Calculated properties

- monoclinic Tl2MnV2Se6 [No. 12]: r2SCAN+rVV10 magnetic moment at the Mn site 3.64 μB, magnetic moment at the V site 1.81 μB
- MgMnTaO6 [P42nm]: r2SCAN+U magnetic moment at the Mn site 2.52 μB, magnetic moment at the Ta site 0.03 μB
- tetragonal UCo2Ge2 [No. 139]: DFT-r2SCAN magnetic moment at the U site 2.30 μB, magnetic moment at the Co site -1.22 μB; vs measured: ordered moment 1.5 μB (polycrystal, for U, 13 K, neutron diffraction)
- triclinic C12H18MnO14S2 [No. 2]: r2SCAN+U+rVV10 magnetic moment at the Mn site 4.23 μB